Computed values

1. YCu3Co4O12 (space group Im-3): r²SCAN+U max. phonon frequency 708 cm⁻¹, frequency of the uppermost LO branch as q → 0 708 cm⁻¹, average phonon frequency ⟨ω⟩ 424 cm⁻¹, Debye temperature from the first moment of the phonon density of states 813 K, widest gap in the phonon density of states 86 cm⁻¹, vibrational zero-point energy 78.9 meV atom⁻¹
2. Ca5Sb3 (space group P63/mcm): r²SCAN+rVV10 (remark: may be too low, without LO-TO splitting) max. phonon frequency 249 cm⁻¹
3. NaNdSe2 (space group R-3m): r²SCAN+rVV10 max. phonon frequency 218 cm⁻¹, frequency of the uppermost LO branch as q → 0 218 cm⁻¹, average phonon frequency ⟨ω⟩ 127 cm⁻¹, Debye temperature from the first moment of the phonon density of states 244 K, widest gap in the phonon density of states 0 cm⁻¹, vibrational zero-point energy 23.7 meV atom⁻¹
4. Na2HPO3 (space group P21/c): r2SCAN max. phonon frequency 2436 cm⁻¹, average phonon frequency ⟨ω⟩ 540 cm⁻¹, Debye temperature from the first moment of the phonon density of states 1036 K, widest gap in the phonon density of states 1246 cm⁻¹, vibrational zero-point energy 100.5 meV atom⁻¹, isochoric specific heat capacity (298 K) 0.917 J/(g K)
5. Pt3Ge (space group I4/mcm): r2SCAN (remark: has imaginary modes; may be too low, without LO-TO splitting) max. phonon frequency 257 cm⁻¹
6. Hg3Se2S (space group Cmc21): r²SCAN+rVV10 (remark: may be too low, without LO-TO splitting) max. phonon frequency 266 cm⁻¹
7. Th3Sb4 (space group I-43d): r²SCAN+rVV10 (remark: may be too low, without LO-TO splitting) max. phonon frequency 150 cm⁻¹
8. Cs3SbS4 (space group Pnma): r²SCAN+rVV10 max. phonon frequency 400 cm⁻¹, frequency of the uppermost LO branch as q → 0 400 cm⁻¹, average phonon frequency ⟨ω⟩ 139 cm⁻¹, Debye temperature from the first moment of the phonon density of states 267 K, widest gap in the phonon density of states 170 cm⁻¹, vibrational zero-point energy 25.8 meV atom⁻¹
9. La2MnZrS6 (space group P21/c): r2SCAN max. phonon frequency 356 cm⁻¹, average phonon frequency ⟨ω⟩ 182 cm⁻¹, Debye temperature from the first moment of the phonon density of states 349 K, widest gap in the phonon density of states 15 cm⁻¹, vibrational zero-point energy 33.9 meV atom⁻¹, isochoric specific heat capacity (298 K) 0.375 J/(g K)
10. CoSbS (space group P213): r2SCAN max. phonon frequency 355 cm⁻¹, frequency of the uppermost LO branch as q → 0 355 cm⁻¹, average phonon frequency ⟨ω⟩ 227 cm⁻¹, Debye temperature from the first moment of the phonon density of states 435 K, widest gap in the phonon density of states 44 cm⁻¹, vibrational zero-point energy 42.1 meV atom⁻¹; vs expt.: CoSbS (orthorhombic Pbca): Debye temperature = 426 K (single crystal, calorimetric, heat capacity)
11. CdGa4Sb4Se (space group R3m): r²SCAN+rVV10 max. phonon frequency 254 cm⁻¹, frequency of the uppermost LO branch as q → 0 254 cm⁻¹, average phonon frequency ⟨ω⟩ 143 cm⁻¹, Debye temperature from the first moment of the phonon density of states 274 K, widest gap in the phonon density of states 13 cm⁻¹, vibrational zero-point energy 26.6 meV atom⁻¹
12. BaAgSF (space group P4/nmm): r2SCAN max. phonon frequency 353 cm⁻¹, frequency of the uppermost LO branch as q → 0 353 cm⁻¹, average phonon frequency ⟨ω⟩ 147 cm⁻¹, Debye temperature from the first moment of the phonon density of states 282 K, widest gap in the phonon density of states 0 cm⁻¹, vibrational zero-point energy 27.3 meV atom⁻¹
13. PtSi3P2 (space group P1): r2SCAN max. phonon frequency 525 cm⁻¹, frequency of the uppermost LO branch as q → 0 525 cm⁻¹, average phonon frequency ⟨ω⟩ 311 cm⁻¹, Debye temperature from the first moment of the phonon density of states 597 K, widest gap in the phonon density of states 15 cm⁻¹, vibrational zero-point energy 57.9 meV atom⁻¹
14. Mg2Ta2O7 (space group P-1): r2SCAN max. phonon frequency 949 cm⁻¹, frequency of the uppermost LO branch as q → 0 948 cm⁻¹, average phonon frequency ⟨ω⟩ 386 cm⁻¹, Debye temperature from the first moment of the phonon density of states 740 K, widest gap in the phonon density of states 15 cm⁻¹, vibrational zero-point energy 71.8 meV atom⁻¹
15. EuBr2 (space group P4/n): r²SCAN+rVV10 max. phonon frequency 164 cm⁻¹, frequency of the uppermost LO branch as q → 0 163 cm⁻¹, average phonon frequency ⟨ω⟩ 93 cm⁻¹, Debye temperature from the first moment of the phonon density of states 178 K, widest gap in the phonon density of states 0 cm⁻¹, vibrational zero-point energy 17.3 meV atom⁻¹
16. BaGa2O4 (space group Cmc21): r2SCAN max. phonon frequency 834 cm⁻¹, frequency of the uppermost LO branch as q → 0 834 cm⁻¹, average phonon frequency ⟨ω⟩ 333 cm⁻¹, Debye temperature from the first moment of the phonon density of states 639 K, widest gap in the phonon density of states 64 cm⁻¹, vibrational zero-point energy 62.0 meV atom⁻¹
17. Pd2NbAl (space group P4/mmm): r2SCAN max. phonon frequency 375 cm⁻¹, average phonon frequency ⟨ω⟩ 179 cm⁻¹, Debye temperature from the first moment of the phonon density of states 344 K, widest gap in the phonon density of states 45 cm⁻¹, vibrational zero-point energy 33.4 meV atom⁻¹, isochoric specific heat capacity (298 K) 0.279 J/(g K)
18. KSbSeS (space group P-1): r²SCAN+rVV10 max. phonon frequency 343 cm⁻¹, frequency of the uppermost LO branch as q → 0 341 cm⁻¹, average phonon frequency ⟨ω⟩ 138 cm⁻¹, Debye temperature from the first moment of the phonon density of states 266 K, widest gap in the phonon density of states 67 cm⁻¹, vibrational zero-point energy 25.8 meV atom⁻¹
19. Sr2OTe (space group P4/nmm): r²SCAN+rVV10 max. phonon frequency 471 cm⁻¹, frequency of the uppermost LO branch as q → 0 471 cm⁻¹, average phonon frequency ⟨ω⟩ 167 cm⁻¹, Debye temperature from the first moment of the phonon density of states 320 K, widest gap in the phonon density of states 63 cm⁻¹, vibrational zero-point energy 31.0 meV atom⁻¹
20. Rb2Hf3OF12 (space group R-3m): r2SCAN max. phonon frequency 694 cm⁻¹, frequency of the uppermost LO branch as q → 0 692 cm⁻¹, average phonon frequency ⟨ω⟩ 277 cm⁻¹, Debye temperature from the first moment of the phonon density of states 531 K, widest gap in the phonon density of states 101 cm⁻¹, vibrational zero-point energy 51.4 meV atom⁻¹
21. Ba2PbO3 (space group P-1): r2SCAN max. phonon frequency 574 cm⁻¹, frequency of the uppermost LO branch as q → 0 574 cm⁻¹, average phonon frequency ⟨ω⟩ 199 cm⁻¹, Debye temperature from the first moment of the phonon density of states 382 K, widest gap in the phonon density of states 41 cm⁻¹, vibrational zero-point energy 37.0 meV atom⁻¹
22. YMnTeO6 (space group C2/c): r²SCAN+U max. phonon frequency 766 cm⁻¹, frequency of the uppermost LO branch as q → 0 765 cm⁻¹, average phonon frequency ⟨ω⟩ 381 cm⁻¹, Debye temperature from the first moment of the phonon density of states 731 K, widest gap in the phonon density of states 14 cm⁻¹, vibrational zero-point energy 70.9 meV atom⁻¹
23. SrRuF6 (space group P-1): r2SCAN max. phonon frequency 673 cm⁻¹, frequency of the uppermost LO branch as q → 0 672 cm⁻¹, average phonon frequency ⟨ω⟩ 278 cm⁻¹, Debye temperature from the first moment of the phonon density of states 533 K, widest gap in the phonon density of states 149 cm⁻¹, vibrational zero-point energy 51.7 meV atom⁻¹
24. SmOF (space group Pnma): r2SCAN max. phonon frequency 600 cm⁻¹, frequency of the uppermost LO branch as q → 0 600 cm⁻¹, average phonon frequency ⟨ω⟩ 273 cm⁻¹, Debye temperature from the first moment of the phonon density of states 524 K, widest gap in the phonon density of states 45 cm⁻¹, vibrational zero-point energy 50.8 meV atom⁻¹